According to BEEF-vdW, YNiRh (P-6m2, No. 187) has a V/N of 18.7 Å³ per atom.
At the DFT (PBEsol) level, SrPbTeO₆ (P312, No. 149) shows a V/N of 15.2 Å³ per atom.
According to PBEsol+SOC, cubic tin telluride (biaxially strained by -1% in the (111) plane) has a V/N of 30.7 Å³ per atom. When unstrained SnTe (Fm-3m) is measured, the volume is 31.55 Å³/atom (diffraction).
According to PET-MAD-S 1.6 (machine-learned potential), BaSrCu (I4mm, No. 107) has a V/N of 37.6 Å³ per atom.